Calculated properties

OFR2 predicts that MgSn5 [P-62m] (+1.5% uniaxial strain along [0001]) has an atomic volume of 25.5 Å3/atom. PBEsol gives B5P2As2Sb [No. 160] an atomic volume of 13.6 Å3/atom. PET-OMat-S (machine-learned potential) gives AlBAs2 [No. 115] an atomic volume of 18.6 Å3/atom. PBEsol predicts that CrRh2 [No. 194] (+1% biaxial strain in the (11-20) plane) has an atomic volume of 13.0 Å3/atom. PET-OMat-S+D3(BJ) (machine-learned potential) gives InGaSe2Te [No. 8] an atomic volume of 27.3 Å3/atom. SevenNet-0 (machine-learned potential) predicts that B2 VRu [Pm-3m] has an atomic volume of 13.7 Å3/atom. When it is measured, the volume is 13.50 Å³/atom (diffraction). vdW-DF3-opt1 gives ZrSi2-type hafnium digermanide an atomic volume of 17.5 Å3/atom. In the lab, it shows a volume of 18.03 Å³/atom (diffraction). HSE06 predicts that ScAgCuSi [No. 216] has an atomic volume of 15.8 Å3/atom.